Calculated properties

- beta-CuGaO2, (100)-plane biaxial strain: -1.5%: GGA-PBEsol (remark: without LO-TO splitting) highest phonon wavenumber at q = 0 (without LO–TO splitting) 686 cm⁻¹ [experimental value: unstrained CuGaO2 (rhombohedral delafossite, R-3m): highest zone-centre phonon 729 cm⁻¹ (Raman spectroscopy)]
- Ni5AgSn2 [Amm2], at 5 GPa: SevenNet-0 (machine-learned potential) V/N 13.5 A^3/atom
- Ti4InAlO2 [P-6m2]: GGA-PBE unit-cell parameter a 2.992 Å, c lattice constant 14.21 Å, crystal density 5.507 g/cm^3, mean NN distance 2.320 Å, minimum first-shell coordination distance d_min of In 2.958 Å, maximum distance from In to its first-shell neighbors 2.992 Å
- h-BN [#194], applied [11-20]–[1-100] shear of +2.25%: GW (G0W0@LDA) calculated direct gap E_g,dir 5.018 eV [experimental value: BN (hexagonal (layered), P63/mmc): smallest direct gap 6.42 eV (film, 300 K, photocurrent excitation spectroscopy)]
- PdSe2 [Pbca]: MACE-MPA-0 (machine-learned potential) (remark: doubtful: it includes the strain energy of another functional's geometry) formation energy per atom -0.28 eV per atom
- AlTaO4 [#119]: PBE0@PBE calculated direct gap E_g,dir 5.099 eV
- Zr2WVO8 [Cmmm], -1% biaxial strain in the (001) plane: r²SCAN maximum distance from V to its first-shell neighbors 2.153 Å, lattice strain perpendicular to the (001) planes 0.721 %
- GaAlN2 [#5]: GGA-PBEsol reciprocal of the direction-averaged inverse hole effective mass 0.473 mₑ
- chalcopyrite CuAlSe2: GGA-PBE calculated direct gap E_g,dir 0.846 eV [experimental value: band gap 2.7 eV (chalcopyrite, direct)]
- Sc4Mn2Al2Sn3 [#72]: GGA-PBE V/N 20.4 A^3/atom
- VFeP2S6 [#5], pressurized to 4 GPa: GGA-PBE largest on-site spin moment 2.893 μ_B
- CoPtNi2 [#160]: PET-OMat-S (machine-learned potential) wavenumber of the lowest-lying optical phonon at the Brillouin zone centre (negative if imaginary) 76.86 cm⁻¹
- GeSe2 [I-42d], +4.5% uniaxial strain along [001]: GGA-PBEsol wavenumber of the lowest-lying optical phonon at the Brillouin zone centre (negative if imaginary) 37.47 cm⁻¹
- InBiGaAlSb4 [#39]: PET-OMAD-S (machine-learned potential) highest Γ-point phonon frequency of the simulation cell 286.2 cm⁻¹, energy per atom referenced to the I-4 atomic arrangement -0.647 meV atom⁻¹
- CoTiO3 [#148], (10-10)-plane biaxial strain: +3%: rigid-ion Morse (force field) V/N 11.0 A^3/atom [experimental value: unstrained CoTiO3 (R-3): volume 10.31 Å³/atom (diffraction)]
- NiSnO2Cl2, sheet, -0.75% uniaxial strain along a shortest lattice vector: rSCAN magnetic moment 0.33 μB per atom
- SnGeSe2 [#123]: r²SCAN crystal density 5.841 g/cm^3, mean NN distance 2.916 Å, unit-cell parameter a 4.126 Å, c lattice constant 5.833 Å, average of the 6 shortest interatomic distances from the Se site 2.917 Å
- FeGeSi [#46], applied [001]–[100] shear of +3.6%: GGA-PBE mean NN distance 2.438 Å, minimum first-shell coordination distance d_min of Ge 2.473 Å, maximum distance from Ge to its first-shell neighbors 2.563 Å
- Na2La2Zr3O10 [#139], using the Na2La2Ti3O10 cell parameters: r²SCAN conduction-band effective mass 0.58 mₑ
- half-Heusler TiCoSb [#216], (111)-plane biaxial strain: -2%: GGA-PBEsol calculated direct gap E_g,dir 1.788 eV
- WMoS3Se [Cm]: HSE06@PBE calculated electronic band gap 1.32 eV
- CsPbI3 [#38]: PBE0@PBE (remark: doubtful: the k-mesh, or the interpolation on it, may be too coarse) calculated electronic band gap 2.59 eV
- matlockite-type SrFCl: GGA-PBE wavenumber of the lowest-lying optical phonon at the Brillouin zone centre (negative if imaginary) 99.23 cm⁻¹, mean clamped-ion dielectric constant 2.864, mean long-wavelength refractive index 1.692, optical anisotropy Δn (n_e − n_o) -0.018 [experimental value: electronic permittivity 2.71 (in the basal plane), refractive index 1.651 (at 589 nm, middle principal value)]
- Zr4RuPt3Si4 [Pm]: SevenNet-0 (machine-learned potential) incompressibility 179 GPa